Calculations on Al$_3$AsSb$_2$ (P3m1) (+4.5% shear strain between [0001] and [1-100]) with HSE06@PBE yield a computed smallest direct gap of 0.983 eV.
With MS2, we obtain for Ba3WO6 (R-3) (+1.6% biaxial strain in the (0001) plane, other dimensions held) a computed smallest direct gap of 3.166 eV.
Calculations on Ba$_2$ZnS$_3$ (Pnma) (-0.5% biaxial strain in the (001) plane) with GGA-PBE yield a computed smallest direct gap of 2.033 eV. Measurements on unstrained Ba2ZnS3 (Pnma) find a band gap of 3.18 eV (powder, optical absorption spectrum).
Calculations on Sr$_3$GaN$_3$ (P6$_3$/m) with PBE0@PBE yield a computed smallest direct gap of 2.262 eV.
Calculations on ordered Ge$_{0.5}$Si$_{0.5}$O$_2$ (Cmmm) (+0.8% biaxial strain in the (001) plane) with GW (G₀W₀@PBE) yield a computed smallest direct gap of 4.931 eV.
Calculations on In$_2$AlBN$_4$ (Cm) (on the lattice of Ga2AlBN4) with AM05 yield a computed smallest direct gap of 1.414 eV.
Calculations on ordered MgSe$_{0.25}$Te$_{0.75}$ (P3m1) with HSE06+D3(BJ) yield a computed smallest direct gap of 2.854 eV.
Calculations on ordered ZnSe$_{0.25}$Te$_{0.75}$ (Pmm2) (on the lattice of Mn4SeTe3) with rev-vdW-DF2 yield a computed smallest direct gap of 0.843 eV.
With GGA-PBEsol, we obtain for Pb$_2$BiTaO$_6$ (Amm2) a computed smallest direct gap of 1.783 eV.
Calculations on BeZn2S2Se (P3m1) with HSE06@PBE yield a computed smallest direct gap of 3.077 eV.
With PBE0, we obtain for AlB$_3$N$_4$ (Imm2) a computed smallest direct gap of 5.006 eV.
With PBE+D4, we obtain for ordered CdS$_{0.5}$Se$_{0.5}$ (P3m1) (+1% biaxial strain in the (0001) plane) a computed smallest direct gap of 0.613 eV.
Calculations on PbLa2TiO6 (R-3) with HSE06 yield a computed smallest direct gap of 3.229 eV.
With GW (G₀W₀@PBE), we obtain for GaAl$_2$PAs$_2$ (P3m1) (at 1 GPa) a computed smallest direct gap of 2.123 eV.
Calculations on Ca4GeBr4 (P-43m) with PBE0 yield a computed smallest direct gap of 1.622 eV.
With GW (G₀W₀@PBE), we obtain for cubic barium titanate (Pm$\bar{3}$m) (-3% uniaxial strain along [111]) a computed smallest direct gap of 2.976 eV. In the lab, unstrained BaTiO3 (Pm-3m) shows a band gap of 3.41 eV (thermal gap from high-temperature equilibrium conductivity (above 600 C), conductivity minimum vs PO2).
Calculations on Mo4S3Se5 (P3m1) with rev-vdW-DF2 yield a computed smallest direct gap of 0.975 eV.
Calculations on In$_2$GaAl$_2$P$_5$ (Cm) (+2.25% biaxial strain in the (100) plane) with HSE06@PBE yield a computed smallest direct gap of 2.164 eV.
Calculations on ordered Al$_{0.75}$Ga$_{0.25}$As (R3m) with PBE+D3(BJ) yield a computed smallest direct gap of 1.046 eV. As measured, Al0.75Ga0.25As (alloy, F-43m) has a smallest direct gap of 2.42 eV (300 K, Schottky barrier photoresponse).
Calculations on β-Si3N4 (P63/m) (started as P63) with PBE+D3(BJ) yield a computed smallest direct gap of 4.512 eV. As measured, Si3N4 (cubic spinel, Fd-3m) has a band gap of 4.8 eV (powder, soft X-ray absorption and emission spectroscopy).
Calculations on ScInAlN$_3$ (I4mm) (+2% uniaxial strain along [110]) with GW (G₀W₀@PBE) yield a computed smallest direct gap of 2.120 eV.
Calculations on Zn$_4$S$_2$SeTe (P3m1) with GW (G₀W₀@PBE) yield a computed smallest direct gap of 0.968 eV.
With GGA-PBE, we obtain for 4H-silicon carbide (P6$_3$mc) (+4.5% biaxial strain in the (0001) plane, other dimensions held) a computed smallest direct gap of 3.101 eV. In the lab, unstrained SiC (cubic, F-43m) shows a smallest direct gap of 6.0 eV (300 K).
With mBJ, we obtain for ZrSnS2Se2 (P3m1) (+2% uniaxial strain along [1-100]) a computed smallest direct gap of 1.551 eV.
With HSE06@PBE, we obtain for cubic strontium magnesium tungstate (+3.6% biaxial strain in the (001) plane) a computed smallest direct gap of 4.568 eV. Experimentally, unstrained Sr2MgWO6 (I4/m) has an optical gap of 3.6 eV (onset of absorption, approximate).
With HSE06@PBE, we obtain for matlockite-type BaFCl (on the lattice of BaFBr) a computed smallest direct gap of 6.909 eV.
Calculations on TiSi2O6 (C222) (on the lattice of SnSi2O6) with RPBE yield a computed smallest direct gap of 3.926 eV.
Calculations on ordered Si$_{0.5}$Ge$_{0.5}$ (R3m) (-0.5% biaxial strain in the (0001) plane) with GGA-PBEsol yield a computed smallest direct gap of 0.383 eV.
With GGA-PBE, we obtain for Li2TaNbO6 (R-3) a computed smallest direct gap of 2.947 eV.
Calculations on Pb$_2$OS (P$\bar{4}$m2) with LDA (VWN) (remark: doubtful: the gap is so narrow that the bands may be crossed or inverted) yield a computed smallest direct gap of 0.326 eV.
Calculations on delafossite LaCuO$_2$ (R$\bar{3}$m) with LDA yield a computed smallest direct gap of 2.437 eV.
With r²SCAN, we obtain for cubic strontium fluoride (-2.25% biaxial strain in the (001) plane, other dimensions held) a computed smallest direct gap of 7.931 eV.